First-principles data

At the DFT (PBE) level, SnZnSe2 (space group R-3m, No. 166) shows a D(E) averaged from about 0.2 eV below to about 0.2 eV above EF of 0.083 states/eV per atom, a Voigt–Reuss–Hill shear modulus of 23.40 GPa, an aggregate Young's modulus Y (VRH) of 61.89 GPa, an elastic stiffness coefficient c11 of 84.69 GPa, an elastic stiffness coefficient c12 of 44.39 GPa and an elastic stiffness coefficient c13 of 42.94 GPa.
According to r2SCAN meta-GGA, Co3Al4 (space group Cm) has a D(E) averaged from about 0.2 eV below to about 0.2 eV above EF of 0.576 states/eV per atom.
According to rev-vdW-DF2, CrMnP2S6 (space group C2, No. 5) (+1.5% equibiaxial strain in (001)) (remark: doubtful: the average over energy may be far from the value at the Fermi level itself, and can even change the other way) has a D(E) averaged from about 0.2 eV below to about 0.2 eV above EF of 0.233 states/eV per atom and a spin polarization near the Fermi level of -76.72 %.
At the DFT (PBEsol) level, ZrTi3Si4 (space group Pm) shows a D(E) averaged from about 0.2 eV below to about 0.2 eV above EF of 0.312 states/eV per atom.
According to DFT (PBEsol), wurtzite InBi (remark: doubtful) has a D(E) averaged from about 0.2 eV below to about 0.2 eV above EF of 0.050 states/eV per atom.
At the rSCAN level, Ni4GePt (space group P-6m2, No. 187) shows a D(E) averaged from about 0.2 eV below to about 0.2 eV above EF of 1.173 states/eV per atom.
According to DFT-LDA, FeB-type TiSi (space group Pnma, No. 62) (uniaxial [100] strain of -1.2%) has a D(E) averaged from about 0.2 eV below to about 0.2 eV above EF of 0.290 states/eV per atom, an E_strain of 1.268 meV/atom and a σ_uniaxial (tensile > 0) of -2.261 GPa.
According to revPBE, Mn2PtPd (space group P4/mmm, No. 123) (remark: not the ground state) has a D(E) averaged from about 0.2 eV below to about 0.2 eV above EF of 0.517 states/eV per atom, a mean carrier speed at the Fermi energy of 6.091 10⁵ m/s, a spin polarization near the Fermi level of -36.15 % and a largest local spin magnetic moment μ_spin of 3.928 Bohr magnetons. When it is measured, the ordered moment is 4.093 μB (L1_0 (CuAu-I type), Pt/Pd disordered, for Mn, 296 K, neutron powder diffraction).
According to DFT (PBEsol), rock-salt HfN (space group Fm-3m, No. 225) (-1% equibiaxial strain in (001)) has a D(E) averaged from about 0.2 eV below to about 0.2 eV above EF of 0.295 states/eV per atom, a mean carrier speed at the Fermi energy of 11.04 10⁵ m/s, an E_strain of 5.474 meV/atom and an average of the two in-plane principal stresses (tension taken as positive) of -7.801 GPa.
According to DFT (PBE), Ti2NbGe6 (space group C222, No. 21) has a D(E) averaged from about 0.2 eV below to about 0.2 eV above EF of 0.353 states/eV per atom.
At the DFT (PBE) level, ZrVN2 (space group P4/mmm) shows a D(E) averaged from about 0.2 eV below to about 0.2 eV above EF of 0.707 states/eV per atom and a mean carrier speed at the Fermi energy of 3.863 10⁵ m/s.
According to DFT (PBE), Na4PNI2 (space group P3m1, No. 156) has a D(E) averaged from about 0.2 eV below to about 0.2 eV above EF of 0.222 states/eV per atom.
According to DFT (PBE), CrNbN2 (space group R-3m, No. 166) (at 15 GPa) has a D(E) averaged from about 0.2 eV below to about 0.2 eV above EF of 0.477 states/eV per atom, a mean carrier speed at the Fermi energy of 5.222 10⁵ m/s, a spin polarization near the Fermi level of -8.21 % and a largest local spin magnetic moment μ_spin of 1.905 Bohr magnetons.
According to DFT-LDA, Cu6InBi (space group Pmm2) (+3% biaxial strain in the (001) plane) has a D(E) averaged from about 0.2 eV below to about 0.2 eV above EF of 0.268 states/eV per atom, an E_strain of 11.79 meV/atom and an average of the two in-plane principal stresses (tension taken as positive) of 4.248 GPa.
At the TPSS level, BiSb (space group F-43m, No. 216) shows a D(E) averaged from about 0.2 eV below to about 0.2 eV above EF of 0.484 states/eV per atom and a relative energy E_rel (reference: R3m structure) of 298.9 meV/atom.
At the SCAN level, TaVN2 (space group P-6m2, No. 187) shows a D(E) averaged from about 0.2 eV below to about 0.2 eV above EF of 0.064 states/eV per atom.